Calculated properties

Compound	Symmetry	Case	measured	Method	Remark	Result
cyclodecasulfur (S)	C2/c	-	S (orthorhombic, Fddd): density = 2.1 g/cm³	rev-vdW-DF2	-	a-axis lattice constant 12.66 Å; length of lattice vector b 10.15 Å; length of lattice vector c 8.171 Å; calculated density 2.131 g/cc; mean NN distance 2.059 Å; ∠(a, c) of the conventional cell 107.9 deg
MnPtTe	R3m	-	-	r²SCAN	-	a-axis lattice constant 4.462 Å; length of lattice vector c 10.95 Å; calculated density 9.968 g/cc; mean NN distance 2.724 Å; minimum distance from Pt to its nearest neighbors 2.721 Å; maximum first-shell bond length around platinum 2.744 Å
Sc3As2Te	P63/mmc	-	-	r²SCAN	-	a-axis lattice constant 3.959 Å; length of lattice vector c 19.55 Å; calculated density 5.159 g/cc; mean NN distance 2.748 Å
Y2ZnIn	P4/mmm	-	-	r²SCAN	-	a-axis lattice constant 3.636 Å; length of lattice vector c 7.410 Å; calculated density 6.067 g/cc; mean NN distance 3.132 Å; shortest interatomic distance involving In 3.249 Å
CO2	Cc	-	CO2 (cubic, Pa-3): density = 1.56 g/cm³ (194 K)	r²SCAN	-	a-axis lattice constant 4.054 Å; length of lattice vector b 6.950 Å; length of lattice vector c 6.724 Å; calculated density 3.087 g/cc; mean NN distance 1.386 Å; ∠(a, c) of the conventional cell 91.52 deg
Ag9Pt	Pmmm	-	-	r²SCAN	doubtful: the k-mesh, or the interpolation on it, may be too coarse	a-axis lattice constant 2.886 Å; length of lattice vector b 4.121 Å; length of lattice vector c 14.30 Å
Fe3Pd2Ni	Imma	biaxially strained by +0.8% in the (001) plane	-	GGA-PBEsol	-	a-axis lattice constant 3.683 Å; length of lattice vector b 7.420 Å; length of lattice vector c 10.98 Å; calculated density 9.719 g/cc; mean NN distance 2.531 Å; minimum distance from Fe to its nearest neighbors 2.485 Å
Sc2BC2	I4/mmm	biaxially strained by -0.75% in the (001) plane	unstrained Sc2BC2 (I4/mmm): a = 3.326, c = 10.674 Å (diffraction)	GGA-PBEsol	-	a-axis lattice constant 3.277 Å; length of lattice vector c 10.62 Å; calculated density 3.632 g/cc; mean NN distance 1.779 Å; minimum distance from C to its nearest neighbors 1.484 Å; maximum first-shell bond length around carbon 1.484 Å
In2Ga2BAs5	Cm	under uniaxial strain of -2% in the [100] direction	-	HSE	-	a-axis lattice constant 12.98 Å; length of lattice vector b 3.984 Å; length of lattice vector c 9.825 Å; calculated density 5.587 g/cc; mean NN distance 2.337 Å; minimum distance from In to its nearest neighbors 2.569 Å
CdSn3O4	I4mm	at 8 GPa	-	HSE06+D3	-	a-axis lattice constant 5.240 Å; length of lattice vector c 8.587 Å; calculated density 7.501 g/cc; mean NN distance 2.148 Å; minimum distance from Cd to its nearest neighbors 2.251 Å; maximum first-shell bond length around cadmium 2.251 Å
Mo2RhNi	Pmmn	biaxially strained by +0.75% in the (001) plane	-	r²SCAN	-	a-axis lattice constant 4.386 Å; length of lattice vector b 5.348 Å; length of lattice vector c 4.731 Å; calculated density 10.58 g/cc; mean NN distance 2.642 Å; minimum distance from Rh to its nearest neighbors 2.674 Å
orthorhombic YCrO3	-	under uniaxial strain of -0.8% in the [100] direction	YCrO3 (Pnma): a = 5.521, b = 7.532, c = 5.24 Å (powder XRD structure refinement, on the paper's own axes); unstrained YCrO3 (Pnma): density = 5780 kg/m³, or 5.78 g/cm³	r²SCAN	not the ground state	a-axis lattice constant 5.503 Å; length of lattice vector b 7.566 Å; length of lattice vector c 5.265 Å; calculated density 5.723 g/cc; mean NN distance 2.036 Å; minimum distance from Y to its nearest neighbors 2.230 Å
C6H4FNO2	P-1	at 1.5 GPa	-	HSE06+D3	-	a-axis lattice constant 3.588 Å; length of lattice vector b 5.484 Å; length of lattice vector c 13.63 Å; calculated density 1.782 g/cc; mean NN distance 1.165 Å; mean first-shell distance at the F site 1.344 Å
PbCd2SeTe2	P3m1	-	-	HSE	-	a-axis lattice constant 4.587 Å; length of lattice vector c 24.14 Å; calculated density 5.785 g/cc; mean NN distance 2.826 Å; minimum distance from Te to its nearest neighbors 2.809 Å; maximum first-shell bond length around tellurium 3.279 Å
SiP	P-3m1	-	SiP (Cmc21): density = 2.4 g/cm³ (powder)	rev-vdW-DF2	-	a-axis lattice constant 3.549 Å; length of lattice vector c 7.529 Å; calculated density 2.388 g/cc; mean NN distance 2.284 Å
ordered Hf1.5Ti0.5Pt3	Amm2	-	-	r²SCAN	-	a-axis lattice constant 4.842 Å; length of lattice vector b 4.844 Å; length of lattice vector c 14.59 Å; calculated density 17.03 g/cc; mean NN distance 2.719 Å